Computed values

At the MACE-MPA-0 (machine-learned potential) level, AlTaO4 in C2/m shows a bulk modulus of 172 GPa.
At the SevenNet-l3i5 (machine-learned potential) level, In2Sc2GaAlN6 in Cm shows a bulk modulus of 141 GPa.
According to PET-MAD-S 1.6 (machine-learned potential), orthorhombic ordered Sn0.25Si0.75 in Fmm2, orthorhombic has a bulk modulus of 68 GPa.
At the SevenNet-l3i5 (machine-learned potential) level, tetragonal Ta2Mo2CN in I-4m2, tetragonal shows a bulk modulus of 225 GPa.
According to MACE-MPA-0 (machine-learned potential), Mg2CdZnO4 in Pm has a bulk modulus of 101 GPa.
According to PET-OMat-S (machine-learned potential), Ta2NbC3 in Immm has a bulk modulus of 307 GPa.
According to GFN1-xTB (tight binding), 3C-SiC in F-43m, cubic has a bulk modulus of 205 GPa. Experiment gives it a bulk modulus of 227 GPa (3C, Raman).
At the PBE level, hexagonal Sc3CuS3Se2 in P-62m, hexagonal shows a bulk modulus of 45 GPa.
According to MACE-MPA-0 (machine-learned potential), monoclinic ordered Sn0.75Si0.25O2 in P2/m, monoclinic has a bulk modulus of 196 GPa.
According to PBEsol, orthorhombic Li3NbTe2S2 in Cmm2, orthorhombic has a bulk modulus of 11 GPa.
At the PBEsol+D3(BJ) level, tetragonal ordered Zn0.5Cd0.5S in P-4m2, tetragonal shows a bulk modulus of 71 GPa.
According to MACE-MPA-0 (machine-learned potential), Ti2Ni2GeSi in Pmn21 has a bulk modulus of 161 GPa.
According to EAM (force field), tetragonal Fe2Co2PtNi in P4/mmm, tetragonal has a bulk modulus of 193 GPa.
According to PET-OMat-S (machine-learned potential), trigonal MnSiSb2 in P3m1, trigonal has a bulk modulus of 35 GPa.
According to PET-OMAD-S (machine-learned potential), trigonal PtCuAl3 in P3m1, trigonal has a bulk modulus of 120 GPa.
According to PBEsol, In4Se3S in Pm has a bulk modulus of 32 GPa.
At the MACE-MPA-0 (machine-learned potential) level, rhombohedral LuInScAlO6 in R3, rhombohedral shows a bulk modulus of 168 GPa.
According to PET-OMAD-S (machine-learned potential), monoclinic AuInSn in C2/m, monoclinic has a bulk modulus of 62 GPa.
At the PBE level, cubic BaSi2 in P4_332, cubic shows a bulk modulus of 53 GPa. When BaSi2 (Pnma) is measured, the bulk modulus is 27.9 GPa.
According to MACE-MPA-0 (machine-learned potential), triclinic Sc2InGaAl4O12 in P1, triclinic has a bulk modulus of 155 GPa.
At the PET-OMat-S (machine-learned potential) level, NiCuAl in Cm shows a bulk modulus of 142 GPa.
According to Stillinger-Weber (force field), CdZn4Se3Te2 in R3m has a bulk modulus of 67 GPa.
At the PBEsol level, cubic ordered Al0.25Ga0.75As in Pm-3m, cubic shows a bulk modulus of 85 GPa.
According to PET-OMat-S (machine-learned potential), cubic ordered Sn0.125Si0.375Ge0.5 in P-43m, cubic has a bulk modulus of 63 GPa.
According to PET-OMat-S (machine-learned potential), orthorhombic SrPdPt in Imma, orthorhombic has a bulk modulus of 95 GPa.
According to LDA, rhombohedral AlGaS3 in R3c, rhombohedral has a bulk modulus of 107 GPa.
According to r²SCAN, tetragonal CaSn3Se2S2 in P4/mmm, tetragonal has a bulk modulus of 56 GPa.
According to PBEsol, rhombohedral IrCo3Si4 in R3, rhombohedral has a bulk modulus of 247 GPa.
At the PBE level, monoclinic Ru2Ni2SnGeSi2 in Pm, monoclinic shows a bulk modulus of 156 GPa.
According to PBE, cubic ordered InSb0.75P0.25 in P-43m, cubic has a bulk modulus of 41 GPa.
At the PET-MAD-S 1.6 (machine-learned potential) level, triclinic SnGeSi8C10 in P1, triclinic shows a bulk modulus of 196 GPa.
At the PBEsol level, Al shows a bulk modulus of 82 GPa. Experiment gives it a bulk modulus of 70 GPa (typical value).